Calculated properties

formula & space group & case & functional & volume [Å³ per atom] & experimental value \\
\hline
tetragonal PbTiO3 & P4mm & - & PBEsol & 13 & volume = 12.67 Å³/atom (158 K, diffraction) \\
Al2NP & P3m1 & - & LDA & 15 & - \\
AlMnRu2 & #139 & -2% biaxial strain in the (001) plane & PET-OMat-S (machine-learned potential) & 13 & - \\
Ge5Si3 & #6 & - & PBEsol & 22 & - \\
AgCs2I6Sb & #123 & - & SevenNet-l3i5 (machine-learned potential) & 45 & - \\
Ag4ClI3 & #8 & at 0.5 GPa & PBEsol & 31 & - \\
Pb5S2Se2Te & #119 & at 1 GPa & r2SCAN & 33 & - \\
AuLiSnZn & #216 & at 4.5 GPa & r2SCAN & 17 & - \\
CuGaSe2 & #123 & -3% uniaxial strain along [001] & PET-MAD-S 1.6 (machine-learned potential) & 18 & unstrained CuGaSe2 (I-42d): volume = 21.76 Å³/atom (293 K, diffraction) \\
GaMo3SnZr3 & #146 & - & LDA & 17 & - \\
SnGeSSe3 & Pm & +2.4% biaxial strain in the (001) plane & PBE+D3(BJ) & 23 & - \\
L11 CoPt & R-3m & - & PBEsol & 13 & CoPt (P4/mmm): volume = 13.34 Å³/atom (diffraction) \\